* W2AlN (P63/mmc), -3% (11-20) biaxial strain, out-of-plane dimension fixed: DFT-PBE average nearest-neighbor distance ⟨dNN⟩ 2.282 angstrom, d_min(Al–first shell) 2.697 angstrom, distance from aluminum to the furthest atom in its first coordination sphere 2.836 angstrom
* GaSe (gallium selenide), 2D form, at the lattice parameters of GaTe: MS2 CBM depth below vacuum 4.97 eV
* ordered Ga0.5Al0.5Sb (P-4m2): PET-OMAD-S (machine-learned potential) volume 28.8 Å3/atom
* ordered Si0.5Ge0.5 (P3m1), -2% [0001] uniaxial strain: GFN1-xTB (tight binding) (remark: without LO-TO splitting) highest optical phonon frequency at Γ 436 cm⁻¹; vs observed: Si0.5Ge0.5 (diamond-type random alloy, Fd-3m): highest zone-centre phonon = 490 cm⁻¹ (film, 300 K, Raman scattering)
* B2 VFe: CHGNet 0.3.0 (machine-learned potential) G_VRH 29.51 GPa, E_Hill 84.74 GPa, elastic constant C11 258.4 GPa, elastic constant C12 200.1 GPa, elastic constant C44 29.76 GPa, Poisson's ratio νH in the Hill approximation 0.436; vs observed: shear modulus = 65.6 GPa (ultrasonic pulse-echo)
* Bi4S3Te3, sheet, +1% uniaxial strain in its plane, at right angles to a shortest lattice vector: DFT-PBEsol (remark: doubtful) hole conductivity effective mass (directional harmonic mean) 0.698 m_0
* TiTaNb2N4 (P4/mmm): DFT-PBE density of states within about 0.2 eV of the Fermi energy 0.467 states/eV per atom
* FeCoSi4 (R-3m), biaxially strained by +1.2% in the (0001) plane: DFT-PBE (remark: doubtful) E_strained − E_unstrained 2.888 meV/atom